formula & space group & system & theory & calculated band gap [eV] & experimental value \\
\hline
AlB2-type tantalum diboride & P6/mmm, no. 191 & - & LDA & 0.0 & band gap 0 eV (metallic, no gap) \\
CaSnO3 & P4mm & - & GW (G0W0@PBE) & 3.6 & CaSnO3 (Pnma): optical gap 4.44 eV (at an unstated temperature) \\
NaMnBi & P4/nmm, no. 129 & +1.5% biaxial strain in (110), no Poisson relaxation & r2SCAN & 0.8 & - \\
TiSnF$_8$ & - & 2D form & PBE & 4.0 & - \\
Pb$_2$ZrSnO$_6$ & Amm2, no. 38 & keeping the Pb$_2$TiSnO$_6$ lattice & LAK & 3.1 & - \\
CrSe2 & P-3m1 & - & rVV10 & 0.0 & CrSe2 (1H (trigonal prismatic) monolayer, P63/mmc): band gap 0.75 eV (monolayer, film, nanostructure, scanning tunneling spectroscopy) \\
Si$_2$ZrTiO$_8$ & Pmm2, no. 25 & - & PBEsol & 2.9 & - \\
m-lithium zirconate & - & - & HSE06 & 5.6 & smallest direct gap 5.5 eV (powder, UV-vis diffuse reflectance) \\
Eu$_3$CdO$_4$ & Pm$\bar{3}$m, no. 221 & - & r2SCAN & 0.0 & - \\
MgFeO$_2$ & R$\bar{3}$m, no. 166 & +1.6% biaxial strain in (0001), no Poisson relaxation & PBEsol & 0.0 & - \\
molybdenum disulfide (MoS$_2$) & - & 2D form, in-plane strain: +2%, biaxial & PBEsol & 1.4 & - \\
ZrSiO4 & F-43m & - & SCAN & 5.4 & ZrSiO4 (amorphous): band gap 6.0 eV \\
InGaPAs & R3m, no. 160 & (0001) in-plane biaxial strain of +0.5% & HSE06 & 0.7 & - \\
AlB$_3$N$_4$ & Pmm2, no. 25 & - & PBE+D3(BJ) & 2.4 & - \\
SnSi$_4$C$_5$ & I$\bar{4}$m2, no. 119 & +1.5% biaxial strain in (001), no Poisson relaxation & PBE & 1.2 & - \\
ScB$_3$N$_4$ & Imm2, no. 44 & keeping the AlB$_3$N$_4$ lattice & r²SCAN+D3(BJ) & 0.0 & - \\
SrCaAsI & Pmm2, no. 25 & - & PBEsol+D3(BJ) & 0.7 & - \\
MgZn$_5$O$_6$ & Cm, no. 8 & -2.25% biaxial strain in (001), no Poisson relaxation & PBEsol & 1.3 & - \\
mercury telluride (HgTe) & P3$_2$21, no. 154 & (0001) in-plane biaxial strain of +2.25% & PBE & 0.6 & unstrained HgTe (F-43m): band gap 0.0 eV (300 K) \\
GeBi2Sb2Te7 & P3m1 & - & TASK & 0.5 & - \\
BST50 (BaSrTi$_2$O$_6$) & I4mm, no. 107 & +2.4% biaxial strain in (001), no Poisson relaxation & r2SCAN & 2.2 & Ba0.5Sr0.5TiO3 (alloy, Pm-3m): optical gap 3.2 eV (film, spin-coated at 8000 rpm on Si(100), annealed 850 C, reflectance Tauc plot) \\
Al$_8$Te$_4$Se$_3$S & P3m1, no. 156 & (0001) in-plane biaxial strain of -2.4% & r2SCAN & 1.1 & - \\
AuAsP$_2$O$_7$ & C2, no. 5 & keeping the AuSbP$_2$O$_7$ lattice & PBE0@PBE & 4.3 & - \\
lanthanum lutetium oxide (LaLuO$_3$) & I4/mcm, no. 140 & - & PBE & 2.3 & LaLuO3 (Pnma): optical gap 5.6 eV (at an unstated temperature, on a single crystal) \\
Al2GaP3 & Cm & - & PBE & 1.7 & - \\
Al$_4$PSb$_3$ & Pmm2, no. 25 & (001) in-plane biaxial strain of -1% & r2SCAN & 0.9 & - \\
GeSi$_3$ & P3m1, no. 156 & - & PBE & 0.4 & - \\
Ba$_2$OBr$_2$ & Cmmm, no. 65 & - & RPBE & 3.0 & - \\
cubic SrF2 & Fm-3m & - & AM05 & 7.0 & - \\
hcp magnesium & P6$_3$/mmc, no. 194 & (11$\bar{2}$0) in-plane biaxial strain of -2.4% & vdW-DF-cx & 0.0 & unstrained Mg (P63/mmc): band gap 0 eV (a metal, no gap) \\
Ru$_2$CoNi & Fm$\bar{3}$m, no. 225 & under 6 GPa & PBEsol & 0.0 & - \\
HfSnTi2O8 & P2 & - & HSE06 & 4.7 & - \\